| Compound | Space group | Case | Method | Remark | Result | experiment |
|---|---|---|---|---|---|---|
| TaAgCl6 | R-3 | +1.5% biaxial strain in the (0001) plane, other dimensions held | DFT-PBEsol | without LO-TO splitting | highest Γ-point phonon frequency 370 1/cm | - |
| InAlGa4N2As4 | P1 | - | r2SCAN+rVV10 | - | calculated band gap Eg 0.00 eV | - |
| CaZnGeH | P4/nmm | - | DFT-r2SCAN | - | electron-phonon resistivity at 300 K 22.8 micro-ohm cm | - |
| CaGeIn4Se8 | R3m | - | SevenNet-0 (machine-learned potential) | - | C44 2.54 GPa; ν (Hill average) 0.442; polycrystalline longitudinal elastic wave velocity vl 3.075 km/s; aggregate shear-wave velocity VS 0.993 km/s; ΘD (elastic) 109.6 K | - |
| MgAgYLa | P4mm | - | DFT-HSE06 | - | calculated band gap Eg 0.00 eV | - |
| Hf2Nb2CN3 | Pmmm | - | PET-MAD-S 1.6 (machine-learned potential) | - | B0 238 GPa | - |
| VNO5 | P4/nmm | - | evGW0@r2SCAN | - | calculated band gap Eg 3.48 eV | - |
| ZrTiAs2 | P63mc | - | optB88-vdW | - | D(E) averaged from about 0.2 eV below to about 0.2 eV above EF 0.419 states/eV per atom | - |
| PtCoF6 | R-3 | - | DFT-r2SCAN | doubtful: two programs disagree under PBEsol | calculated band gap Eg 1.38 eV | - |
| Zn6CoSr | P4/mmm | - | DFT (LDA) | - | magnetic moment per atom 0.00 μ_B/atom | - |
| Mg3ZnS3Se | R3m | on the lattice of CdMg3S3Se | revM06 | - | calculated direct band gap 4.607 eV | - |
| CsRbSn2O3 | R-3m | -2.4% biaxial strain in the (10-10) plane | PET-OMAD-S (machine-learned potential) | - | E_strained − E_unstrained 5.216 meV/atom; mean in-plane normal stress in the tension-positive convention -1.474 GPa | - |
| Au7V | Fm-3m | - | HISS | without LO-TO splitting | highest Γ-point phonon frequency 173 1/cm | - |
| Ta2NbVN4 | P4mm | - | DFT-r2SCAN | not the ground state; doubtful | a-axis length 3.026 angstrom; unit-cell parameter c 8.954 angstrom; density ρ 11.38 g/cm^3; mean nearest-neighbour (NN) spacing 2.148 angstrom | - |
| SnCu2SSe2 | Cmc2_1 | - | DFT-HSE06 | - | calculated band gap Eg 0.62 eV | - |
| Sn2Ge3Se2Te3 | R3m | - | DFT-PBEsol | - | V/N 26.2 Å3/atom | - |
| InScGaB2N5 | Cm | - | r2SCAN+D3(BJ) | - | calculated band gap Eg 1.87 eV | - |
| ordered Sn0.5Ge2.5C | R3m | +0.75% biaxial strain in the (0001) plane | GFN1-xTB (tight binding) | - | calculated band gap Eg 0.00 eV | - |
| galena (PbS) | - | +2% biaxial strain in the (111) plane | DFT (LDA) | without LO-TO splitting | highest Γ-point phonon frequency 83 1/cm | unstrained PbS (Fm-3m): highest zone-centre phonon = 65.04 cm⁻¹ (300 K, zone-centre TO phonon) |
| La3AlS | Pm-3m | on the lattice of La3ScS | r2SCAN-L | - | D(E) averaged from about 0.2 eV below to about 0.2 eV above EF 0.654 states/eV per atom | - |
| Hf4Ge3C | Pm-3m | - | DFT-r2SCAN | - | formation energy -0.49 eV atom⁻¹ | - |
| BiCa4Se2I | I4/mmm | - | DFT-r2SCAN | - | mean clamped-ion dielectric constant 6.332; n_avg (long-wavelength limit, mean over directions) 2.516 | - |
| ZnMg4S2Se3 | Imm2 | - | DFT-r2SCAN | - | density ρ 3.197 g/cm^3; mean nearest-neighbour (NN) spacing 2.450 angstrom; a-axis length 4.084 angstrom; b-axis lattice constant 20.43 angstrom; unit-cell parameter c 5.771 angstrom; mean distance between the magnesium site and the 4 closest atoms 2.524 angstrom | - |
| AlNaSe2 | C2 | - | DFT (LDA) | - | harmonic average of the effective mass of holes over crystal directions 1.555 m_0 | - |
| Al2CuPd | P4/mmm | - | DFT-PBEsol | - | electron-phonon resistivity at 300 K 7.4 micro-ohm cm | - |
| ZnTi3C | P6_3/mmc | - | PET-OMat-S (machine-learned potential) | without LO-TO splitting | highest Γ-point phonon frequency 779 1/cm | - |
| ordered Ba0.5Sr1.5Zn | P4mm | -1% uniaxial strain along [001] | DFT-PBEsol | - | V/N 36.3 Å3/atom | - |
| InSb | - | - | DFT-PBEsol | - | V/N 34.6 Å3/atom | volume = 34.12 Å³/atom (diffraction) |
| ordered Sr0.5Ca0.5Cl2 | P4/mmm | 1 + 1 superlattice | PET-MAD-S 1.6 (machine-learned potential) | - | B0 42 GPa | - |
| InSc8 | I4/mmm | - | DFT-PBEsol | - | B0 60 GPa | - |
| wolframite-type NiMoO4 | P2/c | -3% biaxial strain in the (001) plane | MACE-MPA-0+D3(BJ) (machine-learned potential) | not the ground state | lowest q = 0 optical phonon frequency ν_opt (minus sign if imaginary) 89.42 1/cm | - |
| Hf2Si3C5 | I-4m2 | - | DFT-PBEsol | - | B0 187 GPa | - |